{"formula": "Zn6SSe2Te3", "sg": "P3m1, trigonal", "case": "neutral zinc interstitial (Zn_i), 36-atom cell", "xc": "HSE", "calculated widest gap near the Fermi level [eV]": 1.490, "calculated gap between filled and empty levels [eV]": 1.490}
{"formula": "silver gallium telluride (AgGaTe2)", "sg": "I-42d, tetragonal", "case": "selenium-on-silver substitution (Se_Ag), 1 in 8", "xc": "HSE", "calculated widest gap near the Fermi level [eV]": 0.862, "calculated gap between filled and empty levels [eV]": 0.000, "lab value": "undoped AgGaTe2 (I-42d): band gap = 1.15 eV"}
{"formula": "Al3As2Sb", "sg": "Pm, monoclinic", "case": "neutral antimony vacancy (V_Sb) (site 1 of 2), 48-atom cell", "xc": "HSE", "calculated widest gap near the Fermi level [eV]": 0.571, "calculated gap between filled and empty levels [eV]": 0.530, "net spin moment of the cell [μB]": 1, "largest spin moment on one atom [μB]": 0.185}
{"formula": "ζ-Nb2O5", "xc": "DD-r²SCANH", "calculated widest gap near the Fermi level [eV]": 4.578, "calculated gap between filled and empty levels [eV]": 4.578, "lab value": "Nb2O5 (phase not stated): band gap = 3.41 eV"}